Computed values

PBEsol gives In2Sb7 [P-31m] an atomic volume of 26.6 Å^3/atom.

r2SCAN gives AlCr [Fd-3m] (ε_biax = -1.5% in the (110) plane) an atomic volume of 13.4 Å^3/atom.

PBEsol gives ordered MgTe0.75S0.25 [Amm2] an atomic volume of 31.5 Å^3/atom.

MACE-MPA-0 (machine-learned potential) predicts that AgCsBr2I [I4/mmm] has an atomic volume of 37.2 Å^3/atom.

HSE06 predicts that GaNi5P [P4/mmm] (ε_biax = +2% in the (100) plane) has an atomic volume of 11.4 Å^3/atom.

r2SCAN gives Pb3CdSe2Te2 [R-3m] an atomic volume of 30.2 Å^3/atom.

r2SCAN gives SrSbS4 [P-1] (ε_biax = +3% in the (001) plane) an atomic volume of 27.0 Å^3/atom.

r²SCAN+SOC gives In2Ag2MgSr [P-3m1] an atomic volume of 24.8 Å^3/atom.

r2SCAN gives ScYLa2O6 [P-6m2] (uniaxially strained by -1% along [0001]) an atomic volume of 19.6 Å^3/atom.

SCAN+rVV10 gives AlIrTaLi [F-43m] an atomic volume of 14.0 Å^3/atom.

PBEsol predicts that NbAs2 [C2/m] (started as C2) has an atomic volume of 17.7 Å^3/atom. In the lab, NbAs2 (C2/m) shows a volume of 18.01 Å³/atom (295 K, diffraction).

rMS-RPBEl gives W2Zr3 [I4/mmm] an atomic volume of 19.7 Å^3/atom.